Computed values

Formula; Symmetry; Case; Theory; Remark; Result; expt.
InBi; P63/mmc; (10-10) surface, 7.2 Å film; GGA-PBEsol; -; γ_surf 0.2 J m⁻²; -
Cd3Mg3SeTe5; Cm; -; r2SCAN meta-GGA; doubtful: it includes the strain energy of another functional's geometry; formation energy from the elements -0.8 eV atom⁻¹; -
Ga3Co2Ir; P4/mmm; -; GGA-PBEsol; -; "lattice constant a 2.924 Å; c-axis lattice parameter 8.601 Å"; -
HAlO2; Cmc21; sheet, 3 layers; HSE06@PBE; -; theoretical lowest direct band-gap energy E_dir 6.085 eV; -
Cd2P3I (001); C2/c; 7.4 Å thick film; PET-OMAD-S+D3(BJ) (machine-learned potential); -; γ_surf 1.0 J m⁻²; -
Na6SbBi; P-6m2; neutral sodium self-interstitial, supercell size: 24 atoms, reference: pure elements; GGA-PBE; -; ΔE_f 0.6 eV; -
Si4Ge2CSn; Cm; -; MACE-MPA-0 (machine-learned potential); -; "arithmetic mean of the Voigt and Reuss shear moduli 34.46 GPa; E_Hill 89.63 GPa; maximum phonon frequency at Γ (simulation cell) 511.6 cm⁻¹; E_mix (ref. Si4Ge3Sn and Si4C3Sn, both P3m1) 89.70 meV atom⁻¹"; -
orthorhombic perovskite strontium zirconium oxide (001); Pnma; 11.5 Å thick film; r²SCAN+rVV10; -; ionization potential (IP) 6.1 eV; -
NbTa2C3 (001); Immm; 4.8 Å thick film; GGA-PBE; -; density of states N(E) averaged over approximately E_F ± 0.2 eV 0.715 states/eV per atom; -
Ni2HfSi2; I4/mmm; -; GGA-PBEsol; -; "lattice constant a 3.711 Å; c-axis lattice parameter 9.601 Å"; -
zinc blende aluminium phosphide (110); F-43m; 5.8 Å thick film; rSCAN; -; ionization potential (IP) 5.8 eV; -
ordered Mg0.75Zn0.25O; Pmm2; oxygen-site nitrogen (site 4 of 4), 1 out of 16; SevenNet-l3i5 (machine-learned potential); -; substitution energy E_sub 5.0 eV; -
ordered Sn0.375Si0.125Ge0.5; P-43m; -; revPBE; -; density of states N(E) averaged over approximately E_F ± 0.4 eV 0.050 states/eV per atom; -
Sn2SiGe3; P3m1; -; GGA-PBEsol; -; "density of states N(E) averaged over approximately E_F ± 0.2 eV 0.040 states/eV per atom; arithmetic mean of the Voigt and Reuss shear moduli 36.65 GPa; E_Hill 91.36 GPa; stiffness matrix element C11 113.9 GPa; stiffness matrix element C12 36.64 GPa; stiffness matrix element C13 28.85 GPa"; -
β-trisilicon tetranitride (0001); P6_3/m; 5.8 Å thick film; CHGNet 0.3.0 (machine-learned potential); -; γ_surf 2.2 J m⁻²; Si3N4 (phase not stated): mean surface energy 1.8 J/m² (powder, clean, not oxidised)
laurionite (HPbOCl); -; lead-site antimony, 1 out of 8; rev-vdW-DF2; -; "net spin magnetic moment per cell 0.999 μB; maximum atom-resolved spin moment 0.325 μB"; -
ZrSnS4; Imma; (110) surface, 10.2 Å film; DFT-LDA; -; theoretical lowest direct band-gap energy E_dir 1.099 eV; -
ordered GeSe0.5S0.5; -; 2D slab; WC; -; ionization potential (IP) 4.5 eV; -
InGaZnO4; R3m; -; HSE06@PBE; -; "theoretical widest band gap in the vicinity of the Fermi level 3.267 eV; theoretical energy gap between occupied and unoccupied states 3.267 eV"; InGaZnO4 (R-3m): band gap 3.5 eV (single crystal)
ordered Hf0.75Ti0.25O2; P-43m; -; DFT-LDA; -; V/N 10 Å3/atom; -
NiFeGeSi (100); P2_1; 13.6 Å thick film; PBE+rVV10L; doubtful; work function φ 4.6 eV; -
Pd2Co3 (110); I4/mmm; 7.4 Å thick film; GGA-PBE; -; total magnetic moment per atom 1.2 μ_B/atom; -
RhAuPb4; I422; (100) surface, 10.7 Å film; PET-OMAD-S (machine-learned potential); -; γ_surf 0.5 J m⁻²; -
Ti2CTe2; I4/mmm; tellurium-site phosphorus, 1 out of 10; SevenNet-l3i5 (machine-learned potential); doubtful: it includes the strain energy of another functional's geometry; substitution energy E_sub 1.1 eV; -
monoclinic hafnium dioxide (001); P2_1/c; 7.8 Å thick film; GGA-PBE; doubtful: the cells may differ in a second way, such as a distortion that only some of them made, so their differences needn't come from the stated change; ionization potential (IP) 7.0 eV; -
alpha-Ti; P63/mmc; (0001) surface, 13.9 Å film; MEAM (force field); -; γ_surf 2.0 J m⁻²; Ti (P63/mmc): mean surface energy 1.7 J/m²
Zr4CN3; R-3m; (11-20) surface, 6.5 Å film; GGA-PBE; -; work function φ 3.1 eV; -
Ge3STe2; Cm; -; GGA-PBEsol; -; electron band mass 0.18 m₀; -
silicon(IV) sulfide; P4_2/nmc; 2D slab, layer count 4; PBE+D3(BJ); -; energy of cleavage 0.3 J m⁻²; -
M'-yttrium orthotantalate; -; -; GGA-PBE; doubtful: it includes the strain energy of another functional's geometry; formation energy from the elements -3.2 eV atom⁻¹; formation enthalpy -2067 kJ/mol, or -3.571 eV/atom (M' monoclinic, powder, 298 K, oxide melt solution calorimetry with literature oxide enthalpies)
Ca3S2Se (11-20); P-6m2; 10.0 Å thick film; HSE06@PBE; -; CBM depth below vacuum 2.1 eV; -
CoCdF4 (010); Cmmm; 13.9 Å thick film; GGA-PBEsol; -; γ_surf 0.4 J m⁻²; -